DFT results

| Compound | Symmetry | System | experiment | Theory | Remark | Result |
|---|---|---|---|---|---|---|
| MgS | P6<sub>3</sub>mc | -2.25% biaxial strain in the (11-20) plane, other dimensions held | unstrained MgS (Fm-3m): highest zone-centre phonon = 240 cm⁻¹ (infrared spectroscopy) | DFT-PBEsol | without LO-TO splitting | highest zone-center phonon frequency 410 cm-1 |
| GeSc<sub>2</sub>Te<sub>4</sub> | - | two-dimensional crystal, +1.6% uniaxial strain along a shortest lattice vector | - | DFT-HSE06 | - | theoretical band gap 1.3 eV |
| NiCl<sub>2</sub> | - | two-dimensional crystal | - | DFT-PBE | - | largest spin moment on one atom 1.480 μB |
| Ga2AlAs3 | I-4m2 | +3% biaxial strain in the (001) plane, other dimensions held | - | PET-MAD-S 1.6 (machine-learned potential) | - | energy relative to the unstrained cell 18.23 meV/atom; mean in-plane stress, positive in tension 4.027 GPa |
| cubic Sr<sub>2</sub>MgMoO<sub>6</sub> | - | - | Sr2MgMoO6 (I4/m): band gap = 2.7 eV (powder, diffuse reflectance) | DFT-PBEsol | - | theoretical smallest direct gap 2.119 eV |
| ordered Sn<sub>0.1</sub>Ge<sub>0.2</sub>Si<sub>0.7</sub> | R3m | +2.25% biaxial strain in the (0001) plane | - | DFT-PBE | - | lattice constant a 4.075 Å; lattice constant c 48.48 Å; density 3.291 g/cm³; mean distance to the nearest neighbour 2.407 Å; shortest distance from Ge to its first shell of neighbours 2.434 Å; longest distance from Ge to its first shell of neighbours 2.677 Å |
| Ga<sub>6</sub>P<sub>4</sub>SbAs | Pm | - | - | LAK | - | hole mass (harmonic mean over directions) 0.229 m_e |
| NaMnO<sub>2</sub> | P-1 | +0.5% uniaxial strain along [001] | - | DFT-PBE | - | longest distance from O to its first shell of neighbours 1.926 Å; mean transverse strain -0.109 % |
| CaMgTe<sub>2</sub>Se<sub>8</sub> | I-4 | at 4 GPa | - | DFT-PBEsol | - | change in volume -6.348 % |
| cubic BaTiO<sub>3</sub> | - | -1.5% biaxial strain in the (001) plane | BaTiO3 (P4mm): electron mass = 6.5 m_e (n-type) | DFT-PBE | - | mean electron effective mass 0.59 m_e |
| ZnI<sub>2</sub>O<sub>6</sub> | P2<sub>1</sub> | -1.5% biaxial strain in the (001) plane | unstrained ZnI2O6 (P21): band gap = 3.9 eV (powder, optical absorption edge) | DFT-r2SCAN | - | theoretical band gap 3.6 eV |
| SiC | P63/mmc | - | - | DFT-r2SCAN | - | density of states within about 0.2 eV of the Fermi level 0.074 states/eV per atom; energy relative to the P63mc structure 860.6 meV/atom |
| Sr2ZrTiO6 | I4/m | - | - | rigid-ion Morse (force field) | - | energy relative to the P4/mmm structure -10.89 meV/atom |
| VCo2NiSi2 | Pmc21 | - | - | DFT-PBEsol | - | density of states within about 0.4 eV of the Fermi level 0.951 states/eV per atom; spin polarisation near the Fermi level 14.63 %; largest spin moment on one atom 0.825 μB |
| AgSn<sub>3</sub> | P-6m2 | - | - | MACE-MPA-0 (machine-learned potential) | without LO-TO splitting | highest zone-center phonon frequency 108 cm-1 |
| TaReS2Se2 | P-6m2 | - | - | LAK | - | density of states within about 0.2 eV of the Fermi level 0.491 states/eV per atom; spin polarisation near the Fermi level 41.29 %; largest spin moment on one atom 0.879 μB |